Calculated properties

| Compound | Symmetry | System | experiment | Functional | Result |
|---|---|---|---|---|---|
| LaHo$_2$SbO$_3$ | C2/m, #12 | temperature: 300 | - | Boltzmann equation in PET-OMat, on a structure that the potential relaxed and DFT didn't | relative weight of the Wigner coherence term in κ$_{lat}$ at 300 K (BTE with an ML interatomic potential) 7 %; proportion of heat-carrying phonon scattering due to 4-phonon interactions at 300 K (Peierls-Boltzmann equation, machine-learning force field) 12 %; MLIP-BTE mean free path Λ$_{50}$ at 50% thermal conductivity accumulation at 300 K 24.9 nm; phonon thermal conductivity along a at 300 K from the BTE with MLIP force constants 2.66 W m-1 K-1; MLIP-based phonon thermal conductivity in the b direction at 300 K from Boltzmann transport theory 4.11 W m-1 K-1; phonon thermal conductivity along the c axis at 300 K from the BTE with an ML potential 1.84 W m-1 K-1 |
| RbLiHfTe$_3$ | Pnma, #62 | - | - | r2SCAN | calculated density 5.42 g/cm³; energy above the lowest-energy combination of other phases -9 meV atom⁻¹; cohesive energy per atom 3.74 eV/atom |
| Pb(SCN)2 | P-4m2 | - | Pb(SCN)2 (monoclinic, C2/c): density 3.82 g/cm³ | r2SCAN | calculated density 3.77 g/cm³; energy above the lowest-energy combination of other phases 328 meV atom⁻¹; cohesive energy per atom 4.66 eV/atom |
| BiBr2F | Immm | - | - | r²SCAN+rVV10 | static k value 27 |
| Ta$_2$MoTc | Fm-3m, #225 | - | - | PBE | atomic volume 16 A^3/atom |
| Cs4TeS5 | Pmn21 | - | - | HSE06 | calculated minimum vertical gap between the valence and conduction bands 2.14 eV; calculated band gap with SOC 2.09 eV |
| ZrSeS | P-3m1, #164 | - | - | HSE06 | calculated minimum vertical gap between the valence and conduction bands 2.01 eV |
| Ac$_2$Zr$_3$O$_9$ | P2/c, #13 | - | - | r2SCAN | E$_{form}$ -3.7 eV/atom |
| LiSr$_2$AgAs$_2$ | P-6m2, #187 | - | - | r²SCAN+rVV10 | E$_{form}$ -1.1 eV/atom |
| LiIrO3 | R3c | - | - | r2SCAN | calculated band gap 0.0 eV |
| IrTeSe | P3m1, #156 | - | - | optB86b-vdW | net spin moment 0.0 μ_B/atom |
| TlICl | P2$_1$/c, #14 | - | - | DD-RSH-CAM with spin-orbit coupling | calculated band gap 3.0 eV |
| InGa2Se3 | P1 | - | - | r²SCAN+rVV10 | hole effective mass in the heaviest direction 1.69 m_e; VB1–VB2 splitting at the VBM 1.27 eV; minimum energy separation to the next conduction band for states near the CBM 0.63 eV; minimum splitting between the top two valence bands near the VBM 1.17 eV; splitting between the spin-up and spin-down conduction band minima 0.00 eV; energy separation between the VBM and the opposite-spin valence band edge 0.00 eV |
| LaNiRhAs2 | P4/nmm | - | - | r2SCAN | phonon-limited resistivity along the most conductive direction at 300 K 39.18 micro-ohm cm |
| Na$_2$Sr$_2$Ti$_4$VSi$_2$O$_{16}$(PO$_4$) | P1, #1 | - | - | r2SCAN | net spin moment 0.0 μ_B/atom |
| RbPb(CO$_3$)F | P-6m2, #187 | - | band gap 4.1 eV (powder, 295 K, diffuse reflectance absorption edge) | r²SCAN0 | E$_g$ (r2SCAN0) 5.49 eV |
| AlB2-type TiB$_2$ | - | - | - | r2SCAN | 300 K resistivity of 8-nm-wide square nanowires calculated with the r²SCAN functional 30.1 micro-ohm cm |
| Hg$_2$ZnCl$_4$ | Pnma, #62 | - | - | r²SCAN+rVV10 | calculated density 4.89 g/cm³; energy above the lowest-energy combination of other phases 94 meV atom⁻¹; cohesive energy per atom 2.14 eV/atom |
| Li$_2$IrGa$_3$ | P-3m1, #164 | - | - | r2SCAN | atomic volume 14 A^3/atom |
| Ni$_2$HfSb | P6$_3$/mmc, #194 | - | - | r2SCAN | calculated density 11.15 g/cm³; energy above the lowest-energy combination of other phases 50 meV atom⁻¹; cohesive energy per atom 5.09 eV/atom; electronic density of states at the Fermi level N(E$_F$) 0.66 per eV per atom |
| CaInGa | P6$_3$mc, #186 | - | - | r2SCAN | atomic volume 24 A^3/atom |
| K$_2$PdAs$_2$ | Cmcm, #63 | - | - | r2SCAN | static k value 12 |
| Mg2WRe2O12 | P21/c | - | - | r2SCAN | atomic volume 17 A^3/atom |
| Hg$_2$SnSe$_4$ | Pmn2$_1$, #31 | - | Hg2SnSe4 (thiogallate (defect chalcopyrite), I-4): density 7.03 g/cm³ (directly measured density) | HSE06 | calculated minimum vertical gap between the valence and conduction bands 1.22 eV; calculated density 6.61 g/cm³; energy above the lowest-energy combination of other phases 6 meV atom⁻¹ |
| CsNa$_2$Ag$_3$Sb$_2$ | R-3m, #166 | - | - | r²SCAN+rVV10 | E$_{form}$ -0.4 eV/atom |
| BiO(IO$_3$) | Pca2$_1$, #29 | - | - | r²SCAN, of the electrons alone, at long wavelengths | birefringence Δn 0.119; n 2.298 |
| CH | P-3m1, #164 | - | - | r2SCAN | calculated density 1.59 g/cm³; energy above the lowest-energy combination of other phases 49 meV atom⁻¹; cohesive energy per atom 5.09 eV/atom |
| SrAg$_4$Cd$_2$ | I4/mmm, #139 | - | - | r²SCAN, quasi-harmonic to first order | α$_V$/3 at 300 K (r2SCAN) 23.0 10⁻⁶/K; average Grüneisen parameter at 300 K (r2SCAN) 2.34; isochoric temperature derivative of pressure at 300 K from r2SCAN 4.48 MPa/K |
| Ag2Se | P63/mmc | - | Ag2Se (P212121): density 8.216 g/cm³ (288 K), cohesive energy 2.91 eV per atom (heats of formation) | r²SCAN+rVV10 | calculated density 7.46 g/cm³; energy above the lowest-energy combination of other phases 105 meV atom⁻¹; cohesive energy per atom 3.03 eV/atom; electronic density of states at the Fermi level N(E$_F$) 0.04 per eV per atom |
| YAg$_4$In | F-43m, #216 | - | - | r2SCAN | E$_{form}$ -0.3 eV/atom |
| Li$_7$Ba$_2$Pd | R3m, #160 | - | - | r2SCAN | calculated band gap 0.0 eV |
| ScZrTe$_4$I | Pmm2, #25 | - | - | r²SCAN+rVV10 | net spin moment 0.0 μ_B/atom |